With r2SCAN, we obtain for Mn2CoGa (P4_2/mnm) a maximum local moment m_max of 3.51 μB, a μ_0M_s of 0.00 T, an absolute spin polarisation at the Fermi level of 0.00 % and an energy change from FM to the most stable non-FM ordering of -151 meV per magnetic atom. In the lab, Mn2CoGa (F-43m) shows a saturation moment per atom of 0.5125 μB (polycrystal, 5 K, SQUID VSM magnetisation).

With r2SCAN, we obtain for FePd2Ag (P4/mmm) a maximum local moment m_max of 3.53 μB, a μ_0M_s of 0.00 T, an absolute spin polarisation at the Fermi level of 0.00 % and an energy change from FM to the most stable non-FM ordering of -57 meV per magnetic atom.

Calculations on V2CrFe3Si2 (Pn-3m) with r2SCAN yield a maximum local moment m_max of 1.58 μB, a μ_0M_s of 0.10 T, an absolute spin polarisation at the Fermi level of 64 % and an energy change from FM to the most stable non-FM ordering of -9 meV per magnetic atom.

Calculations on Y5C3P (C2/m) with r2SCAN (remark: the magnetic order is undecided) yield a maximum local moment m_max of 0.11 μB, a μ_0M_s of 0.06 T and an absolute spin polarisation at the Fermi level of 12 %.